Computed values

PBEsol gives tetragonal PtS [#131] a volume per atom of 18.3 A^3/atom. Experiment gives it a volume of 18.36 Å³/atom (diffraction). PET-OMat-S+D3(BJ) (machine-learned potential) predicts that hexagonal TlGaSeTe [#187] (-1.5% strain applied along the [1-100] axis) has a volume per atom of 29.5 A^3/atom. PBEsol gives hexagonal Sc2BiAlO6 [#187] a volume per atom of 12.8 A^3/atom. PBEsol gives CaF2-type NiSi2 (at 4 GPa) a volume per atom of 12.7 A^3/atom. In the lab, NiSi2 (Fm-3m) at ambient pressure shows a volume of 13.17 Å³/atom (diffraction). revPBE predicts that Sb [Im-3m] has a volume per atom of 27.4 A^3/atom. Measurements on Sb (R-3m) find a volume of 30.20 Å³/atom (diffraction). PBEsol predicts that tetragonal ordered CaSe0.25Te0.75 [#115] has a volume per atom of 35.5 A^3/atom. PBE gives pyrite-type RuTe2 a volume per atom of 23.2 A^3/atom. When it is measured, the volume is 21.75 Å³/atom (diffraction). rev-vdW-DF2 predicts that orthorhombic Al3B5N8 [#25] has a volume per atom of 10.7 A^3/atom. SevenNet-0 (machine-learned potential) predicts that orthorhombic ordered Sn0.5Ge0.25Si0.25O2 [#47] has a volume per atom of 10.8 A^3/atom. SevenNet-l3i5 (machine-learned potential) predicts that rhombohedral ordered Hg0.5Cd0.5Te [#160] has a volume per atom of 36.7 A^3/atom. CHGNet 0.3.0 (machine-learned potential) predicts that Pb2SnO4 [P42/mbc] (-2.4% biaxial strain in the (100) plane) has a volume per atom of 18.4 A^3/atom. MACE-MPA-0 (machine-learned potential) predicts that tetragonal In3N2Sb [#119] has a volume per atom of 21.4 A^3/atom. PET-OMat-S (machine-learned potential) gives rhombohedral AuGaTe2 [#166] (at 2 GPa) a volume per atom of 24.3 A^3/atom. Stillinger-Weber (force field) predicts that trigonal ordered Cd0.25Zn0.75S0.875Se0.125 [#156] (-0.8% (0001) biaxial strain) has a volume per atom of 21.1 A^3/atom. vdW-DF-cx predicts that orthorhombic VRuO4 [#65] (+2.4% strain applied along the [001] axis) has a volume per atom of 10.1 A^3/atom. PBEsol gives tetragonal PdGe [#119] a volume per atom of 16.6 A^3/atom. When PdGe (Pnma) is measured, the volume is 15.75 Å³/atom (diffraction). MACE-MPA-0+D3(BJ) (machine-learned potential) predicts that triclinic ordered Si0.5Ge1.5N2O [#1] (+0.8% strain applied along the [010] axis) has a volume per atom of 13.4 A^3/atom. rev-vdW-DF2 gives rhombohedral Sn3C2 [#160] a volume per atom of 19.8 A^3/atom. SevenNet-l3i5 (machine-learned potential) predicts that tetragonal ordered Hf0.25Zr0.25Ti0.5O2 [#89] has a volume per atom of 10.7 A^3/atom. PET-OMAD-S (machine-learned potential) predicts that Zr4In2BO [P-3m1] (at 2 GPa) has a volume per atom of 17.7 A^3/atom. LDA predicts that TiMo [Cmmm] has a volume per atom of 15.1 A^3/atom. PBEsol predicts that fluorite-type Al2Cu (-2% (001) biaxial strain) has a volume per atom of 15.2 A^3/atom. Experimentally, unstrained Al2Cu (I4/mcm) has a volume of 14.96 Å³/atom (diffraction). EAM (force field) gives rhombohedral PtNiCu2 [#160] a volume per atom of 12.2 A^3/atom. PBEsol predicts that trigonal ordered Cd0.5Hg0.5S0.5Se0.5 [#156] has a volume per atom of 26.9 A^3/atom.